First-principles data

We ran r²SCAN+rVV10 on tetragonal WNbO₅ in I4mm and found that its density of states within about 0.2 eV of the Fermi level is 0.273 states/eV per atom.
We ran GGA-PBEsol on orthorhombic PdCo₃B₂ in Fmm2 (uniaxial strain ε = -3% along [001]) and found that its magnetic moment is 0.5 μB/atom.
We ran PET-OMAD-S (machine-learned potential) on LuN in Fm-3m and found that its shear modulus (Hill average) is 141.8 GPa, its Young's modulus (Hill average) is 325.8 GPa, its elastic constant C11 is 332.6 GPa, its elastic constant C12 is 65.35 GPa, its elastic constant C44 is 147.6 GPa and its Poisson's ratio (Hill average) is 0.148.
When hexagonal Ni₃Ca₄F₁₄ in P-62m is calculated with r²SCAN, the magnetic moment is 0.1 μB/atom.
When Sn3GeSe8 in C2/m is calculated with PBE+D3(BJ), the energy relative to the P-3m1 order is -0.036 meV/atom.
As measured, MgSiO3 (R-3) has a C44 of 104 GPa (single crystal, Brillouin spectroscopy at room conditions), a Poisson's ratio of 0.24 (akimotoite), a longitudinal speed of sound of 10.1 km/s (akimotoite), a transverse speed of sound of 5.9 km/s (ilmenite, 298 K, isotropic aggregate (VRH)) and a Debye temperature of 943 K (ilmenite, 298 K, from elastic constants, from room-temperature elastic moduli). We ran PET-MAD-S 1.6+D3(BJ) (machine-learned potential) on akimotoite (magnesium metasilicate) and found that its elastic constant C44 is 112.1 GPa, its Poisson's ratio (Hill average) is 0.228, its longitudinal speed of sound in a polycrystal is 10.08 km/s, its transverse speed of sound in a polycrystal is 5.988 km/s and its elastic Debye temperature is 961.0 K.
As measured, Sn3N4 (γ, spinel, Fd-3m) has a band gap of 1.55 eV. We ran GGA-PBEsol on cubic tin nitride in I-43d and found that its calculated smallest direct gap is 0.310 eV.
We ran r²SCAN+D3(BJ) on trigonal ordered In₀.₅Al₀.₅N in P3m1 ((0001)-plane biaxial strain: +1.5%, cell clamped out of plane) and found that its hole mass (harmonic mean over directions) is 0.481 m_e, its energy relative to the unstrained cell is 6.851 meV/atom and its mean in-plane stress, positive in tension is 5.544 GPa.
We ran GGA-PBE on tetragonal IrScSi₃ in I4mm and found that its lowest optical phonon at the zone centre (negative if imaginary) is 90.56 cm⁻¹.
We ran GGA-PBEsol on In3NAs2 in Imm2 (+1% biaxial strain in the (001) plane) and found that its lattice constant a is 4.060 Å, its lattice constant b is 12.35 Å, its lattice constant c is 5.576 Å, its density is 6.040 g/cm³, its mean distance to the nearest neighbour is 2.330 Å and its shortest distance from As to its first shell of neighbours is 2.603 Å.
We ran vdW-DF-cx on rhombohedral ordered KCl₀.₈I₀.₂ in R-3m and found that its electron effective mass is 0.45 m_e.
When monoclinic Sc₆Se₂Te₇ in C2/m is calculated with HSE, the calculated smallest direct gap is 2.120 eV.
When orthorhombic Al₂ScYN₄ in Pmm2 is calculated with GGA-PBE, the volume is 11 Å³/atom.
We ran GGA-PBEsol on tetragonal SnSi₂CGe₂ in I-4m2 (biaxially strained by -0.8% in the (001) plane) and found that its calculated band gap is 0.0 eV.
When layered lithium nickel oxide (biaxially strained by +1.6% in the (0001) plane) is calculated with revPBE, the magnetic moment is 0.2 μB/atom.
We ran GGA-PBEsol on tetragonal Ti₂LaKO₆ in I-42m (uniaxial strain ε = -1% along [001]) and found that its lattice constant a is 5.483 Å, its lattice constant c is 7.773 Å, its density is 5.256 g/cm³, its mean distance to the nearest neighbour is 2.074 Å, its shortest distance from O to its first shell of neighbours is 1.943 Å and its longest distance from O to its first shell of neighbours is 1.959 Å.